crystal & symmetry & system & observed & functional & result \\
\hline
In4PAs3 & Cm, monoclinic & - & - & r²SCAN & lowest zone-centre optic mode frequency (negative when imaginary) 43.78 cm^-1 \\
SiO2 & C2/c, monoclinic & -2.25% biaxial strain in the (001) plane & - & PBE+D3 & E_strained − E_unstrained 4.504 meV/atom; mean biaxial stress (tension positive) -1.946 GPa \\
MgSiO3 & Ibam & - & MgSiO3 (Pbca): volume 10.39 Å³/atom (diffraction) & rigid-ion Morse (force field) & atomic volume 14.3 Å^3/atom \\
ScGa3N4 & P-6m2, hexagonal & at 6 GPa & - & r²SCAN & computed band-gap energy 1.57 eV \\
CSi3 & P3m1, trigonal & -1.2% uniaxial strain along [0001] & - & GFN1-xTB (tight binding) & atomic volume 16.2 Å^3/atom \\
PbMgS2 & P3m1, trigonal & - & - & r2SCAN+rVV10 & hole conductivity effective mass (directional harmonic mean) 0.640 mₑ \\
Dion–Jacobson layered perovskite CsLaNb2O7 & - & - & - & HSE06@PBE & computed E_g (direct) 3.788 eV \\
WReO6 & P4/mmm & -2.4% biaxial strain in the (001) plane & - & PBEsol & atomic volume 13.0 Å^3/atom \\